First-principles data

* WMo [Cmmm], (010) surface, 6.7 Å film: r²SCAN+rVV10 density of states within about 0.2 eV of the Fermi level 0.810 states/eV per atom
* BNbO4 [I41/amd], neutral B vacancy, 36-atom cell: DFT-PBE mean outward shift of the defect site's first shell of neighbours 0.087 Å, largest shift of a host atom 0.087 Å
* Ga2AlP3 [Imm2]: r²SCAN+D3(BJ) volume 20.1 Å³ per atom
* In2Ga3AsN4 [P1, triclinic], Sn atom occupying a Ga lattice site (SnGa) (site 1 of 3), substituted fraction x = 1/9: DFT-PBEsol substitution energy 1.56 eV
* MnP-type PtGe [Pnma, orthorhombic]: PET-OMat-S (machine-learned potential) volume 16.8 Å³ per atom [observed: volume = 16.14 Å³/atom (diffraction)]
* YSc2In2N5 [R-3m], C substituting for N (next to 3 Sc and 3 Y), 6.67% C: AM05 calculated widest gap near the Fermi level 0.417 eV, calculated gap between filled and empty levels 0.000 eV
* AlAs: PW91 volume 23.9 Å³ per atom [observed: volume = 22.67 Å³/atom (diffraction)]
* LaCuAl3, (100) slab, approx. thickness 8 Å, Ni instead of the outermost Cu: DFT (LDA) density of states within about 0.2 eV of the Fermi level 0.676 states/eV per atom
* MoCo2B4 [Immm, orthorhombic], (001) facet, 6.2 Å slab: DFT-PBE surface energy 2.40 J/m²
* PdSn4 [Ccce, orthorhombic], (110) facet, 8.6 Å slab: DFT-PBEsol density of states within about 0.2 eV of the Fermi level 0.449 states/eV per atom
* ordered Zr0.5Ti0.5N [P-6m2, hexagonal], (11-20) facet, 9.2 Å slab: DFT-r2SCAN (remark: doubtful: it includes the strain energy of another functional's geometry) surface energy 2.54 J/m²
* ordered Cd0.5Zn0.5Se0.5Te0.5 [Cm, monoclinic]: r²SCAN+rVV10 calculated widest gap near the Fermi level 0.629 eV, calculated gap between filled and empty levels 0.629 eV
* GaAlO3 [R3c]: SevenNet-l3i5 (machine-learned potential) energy of formation -2.41 eV per atom
* ordered AlP0.5As0.5 [R3m, rhombohedral], biaxial ε_∥ = -1% in (0001) ∥ {111}_cubic: DFT-HSE06 calculated widest gap near the Fermi level 1.952 eV, calculated gap between filled and empty levels 1.952 eV
* w-BN, (10-10) facet, 11.1 Å slab: DFT-PBE surface energy 1.93 J/m²
* B1 AlN: SCAN calculated widest gap near the Fermi level 5.245 eV, calculated gap between filled and empty levels 5.245 eV [observed: AlN (phase not stated): band gap = 6.2 eV (extrapolated to 0 K, Varshni fit)]